Computed values

elpasolite Cs$_{2}$NaYF$_{6}$ (space group No. 225) was studied in vdW-DF-cx, where its G$_{H}$ equals 19.39 GPa, its aggregate Young's modulus Y (VRH) equals 48.34 GPa, its elastic stiffness constant C$_{11}$ equals 60.73 GPa, its elastic stiffness constant C$_{12}$ equals 17.36 GPa and its elastic stiffness constant C$_{44}$ equals 17.99 GPa.
Within MACE-MPA-0 (machine-learned potential), Ge1 O6 Sr1 Ti2 (space group No. 99) (remark: doubtful: it relaxed to a cell whose proportions differ from the given one's by over 8%) is found to have a G$_{H}$ of 38.70 GPa, an aggregate Young's modulus Y (VRH) of 97.75 GPa, an elastic stiffness constant C$_{11}$ of 205.4 GPa, an elastic stiffness constant C$_{12}$ of 30.65 GPa, an elastic stiffness constant C$_{13}$ of 38.58 GPa and an elastic stiffness constant C$_{33}$ of 68.24 GPa.
Within PET-OMat-S (machine-learned potential), Pb3 Sn1 Te4 (space group No. 65) is found to have a G$_{H}$ of 18.54 GPa, an aggregate Young's modulus Y (VRH) of 47.74 GPa, a Poisson's ratio ν$_{H}$ in the Hill approximation of 0.288, a polycrystalline longitudinal elastic wave velocity v$_{l}$ of 2.890 km/s, a polycrystalline shear wave velocity of 1.578 km/s and a Debye temperature from elastic wave velocities of 160.4 K.
Within DFT (r2SCAN), B1 InN is found to have a G$_{H}$ of 106.5 GPa, an aggregate Young's modulus Y (VRH) of 268.2 GPa, an elastic stiffness constant C$_{11}$ of 289.2 GPa, an elastic stiffness constant C$_{12}$ of 134.0 GPa and an elastic stiffness constant C$_{44}$ of 131.6 GPa.
As measured, PbTiO3 (P4mm) has a Young's modulus of 81 GPa (298 K), a C11 of 235 GPa (perovskite, 300 K, Brillouin scattering), a C12 of 101 GPa (Brillouin scattering), a C13 of 77 GPa (single crystal, Brillouin scattering) and a C33 of 105 GPa (single crystal, Brillouin scattering). tetragonal PbTiO$_{3}$ (space group No. 99) was studied in MACE-MPA-0 (machine-learned potential), where its G$_{H}$ equals 41.49 GPa, its aggregate Young's modulus Y (VRH) equals 104.8 GPa, its elastic stiffness constant C$_{11}$ equals 164.3 GPa, its elastic stiffness constant C$_{12}$ equals 81.11 GPa, its elastic stiffness constant C$_{13}$ equals 44.08 GPa and its elastic stiffness constant C$_{33}$ equals 73.02 GPa.
Within PET-OMat-S (machine-learned potential), LiZn (space group Fd-3m) is found to have a G$_{H}$ of 23.58 GPa, an aggregate Young's modulus Y (VRH) of 59.25 GPa, an elastic stiffness constant C$_{11}$ of 54.57 GPa, an elastic stiffness constant C$_{12}$ of 33.46 GPa, an elastic stiffness constant C$_{44}$ of 40.05 GPa and a Poisson's ratio ν$_{H}$ in the Hill approximation of 0.256.
Cd1 Mg2 Se4 Zn1 (space group No. 166) was studied in MACE-MPA-0 (machine-learned potential), where its G$_{H}$ equals 27.40 GPa, its aggregate Young's modulus Y (VRH) equals 71.86 GPa, its elastic stiffness constant C$_{11}$ equals 102.0 GPa, its elastic stiffness constant C$_{12}$ equals 48.18 GPa, its elastic stiffness constant C$_{13}$ equals 40.36 GPa and its elastic stiffness constant C$_{33}$ equals 109.4 GPa.
Within PET-MAD-S 1.6 (machine-learned potential), Mo1 N2 W1 (space group No. 194) is found to have a G$_{H}$ of 162.7 GPa, an aggregate Young's modulus Y (VRH) of 414.5 GPa, an elastic stiffness constant C$_{11}$ of 495.5 GPa, an elastic stiffness constant C$_{12}$ of 200.7 GPa, an elastic stiffness constant C$_{13}$ of 188.0 GPa and an elastic stiffness constant C$_{33}$ of 618.7 GPa.
Within DFT-PBE, ilmenite-type MgGeO3 (space group R-3) is found to have a G$_{H}$ of 92.21 GPa, an aggregate Young's modulus Y (VRH) of 232.9 GPa, an elastic stiffness constant C$_{11}$ of 333.9 GPa, an elastic stiffness constant C$_{12}$ of 127.5 GPa and an elastic stiffness constant C$_{13}$ of 73.13 GPa.
Within MACE-MPA-0 (machine-learned potential), As3 Bi1 Ga1 In3 (space group No. 38) is found to have a G$_{H}$ of 14.53 GPa, an aggregate Young's modulus Y (VRH) of 39.06 GPa, a Poisson's ratio ν$_{H}$ in the Hill approximation of 0.344, a polycrystalline longitudinal elastic wave velocity v$_{l}$ of 3.276 km/s, a polycrystalline shear wave velocity of 1.597 km/s and a Debye temperature from elastic wave velocities of 170.3 K.
Au1 Cu2 Zr1 (space group No. 225) was studied in MACE-MPA-0 (machine-learned potential), where its G$_{H}$ equals 41.63 GPa, its aggregate Young's modulus Y (VRH) equals 113.4 GPa, its elastic stiffness constant C$_{11}$ equals 151.5 GPa, its elastic stiffness constant C$_{12}$ equals 130.4 GPa, its elastic stiffness constant C$_{44}$ equals 94.05 GPa and its Poisson's ratio ν$_{H}$ in the Hill approximation equals 0.362.
Within PET-OMat-S (machine-learned potential), Co3 Fe5 Ni1 Pt1 (space group No. 38) is found to have a G$_{H}$ of 49.30 GPa, an aggregate Young's modulus Y (VRH) of 133.8 GPa, a Poisson's ratio ν$_{H}$ in the Hill approximation of 0.357, a polycrystalline longitudinal elastic wave velocity v$_{l}$ of 4.709 km/s, a polycrystalline shear wave velocity of 2.223 km/s and a Debye temperature from elastic wave velocities of 327.0 K.